## O5 Sc2 Sr2 [No. 123]
BLYP results
volume per atom: 15 Å³ per atom

## Al1 Mn1 Pt1 Rh1 [No. 216]
HSE06 hybrid DFT results
volume per atom: 14 Å³ per atom

## Hf2GeN [P63/mmc]
r2SCAN meta-GGA results
volume per atom: 15 Å³ per atom

## Ni1 O4 W1 [No. 13], +2% (001) biaxial strain
SevenNet-0 (machine-learned potential) results
remark: not the ground state
volume per atom: 11 Å³ per atom
experiment: unstrained Ni1 O4 W1 (P2/c): volume = 10.65 Å³/atom (diffraction)

## SrNiSn2Si [I4mm]
optB86b-vdW results
volume per atom: 22 Å³ per atom

## rhombohedral Sb, -3% (10$\bar{1}$0) biaxial strain
r2SCAN meta-GGA results
volume per atom: 30 Å³ per atom
experiment: unstrained Sb (R-3m): volume = 30.21 Å³/atom (299 K, diffraction)

## Hg1 P2 [No. 33], +0.75% [001] uniaxial strain
r2SCAN+D4+SOC results
volume per atom: 23 Å³ per atom

## Cd1 Fe2 P1 Si1 [No. 107]
r2SCAN+rVV10 results
volume per atom: 13 Å³ per atom

## Ga2 Mn1 V1 [No. 216]
HSE06 hybrid DFT results
remark: doubtful: a missing or small moment may come from starting with too little spin, or none
volume per atom: 13 Å³ per atom

## As1 C2 Sb1 Zr4 [No. 187]
r2SCAN+SOC results
volume per atom: 17 Å³ per atom

## Ag1 Al3 Ti2 [No. 166]
EAM (force field) results
remark: doubtful: it relaxed to a cell whose proportions differ from the given one's by over 8%
volume per atom: 18 Å³ per atom

## Ga2 N1 Sc6 [No. 225]
GGA-PBEsol results
volume per atom: 18 Å³ per atom

## Hf1 S1 Se1 [No. 164], SL with (m, n) = (4, 4)
PET-OMAD-S+D3(BJ) (machine-learned potential) results
volume per atom: 21 Å³ per atom

## Br3 Hg2 I1 [No. 8], at 2 gigapascals
r2SCAN+rVV10 results
volume per atom: 30 Å³ per atom

## Al5 As1 N2 P2 [No. 160], -3% [1$\bar{1}$00] uniaxial strain
HSE06 hybrid DFT results
volume per atom: 16 Å³ per atom

## Ru3 V2 Zn1 [No. 123], -1.6% [001] uniaxial strain
GGA-PBEsol results
volume per atom: 13 Å³ per atom

## As4 Ca1 Mg5 [No. 164]
r2SCAN meta-GGA results
volume per atom: 22 Å³ per atom

## Cu5 Ga1 [No. 65], -1% (001) biaxial strain
HSE06 hybrid DFT results
volume per atom: 12 Å³ per atom

## In2 N4 Sc1 Y1 [No. 12]
DFT-LDA results
volume per atom: 12 Å³ per atom

## Sc4YN5 [I4/m]
GAM results
volume per atom: 12 Å³ per atom

## Cd1 Rh2 Zn3 [No. 65]
GGA-PBEsol results
volume per atom: 14 Å³ per atom

## WAu2Ag [P4/mmm]
AM05 results
volume per atom: 16 Å³ per atom

## Se3 Sn4 Te1 [No. 166]
r2SCAN meta-GGA results
volume per atom: 28 Å³ per atom

## C1 Si3 [No. 31], -1.5% (100) biaxial strain
MS-B86bl results
volume per atom: 15 Å³ per atom